First-principles data

compound, space group, system, method, mean atomic volume [Å³ per atom], experiment
BiRhF6, R-3, -, r2SCAN, 14.7, -
SrLaZn₂Sb₂, "P3̄m1, #164", -, vdW-DF-cx, 26.6, -
TaMo5, Cmmm, +2% biaxial strain in the (001) plane, HSE06, 16.1, -
NbFe2In, Fm-3m, +1% biaxial strain in the (110) plane, MACE-MPA-0 (machine-learned potential), 15.1, -
VRhSn, "F4̄3m, #216", -, r2SCAN, 18.1, -
Rb₅H₄Cl, "Immm, #71", -, SOGGA, 28.4, -
HfZrZnIn, "I4/mmm, #139", -, PBEsol, 19.3, -
MgZn₃S₄, "P4̄3m, #215", -, WC, 20.5, -
Sr₂AgAl, "P4/mmm, #123", -, SG4, 29.2, -
In₂Al₂N₃Sb, "Cm, #8", -, HSE06, 16.9, -
Ga₅Al₂SbAs₆, "R3m, #160", -, HISS+SOC, 23.3, -
GaNbO₄, "I4̄, #82", uniaxial [110] strain of +1%, PET-OMAD-S (machine-learned potential), 25.0, unstrained GaNbO4 (C2): volume = 12.59 Å³/atom (diffraction)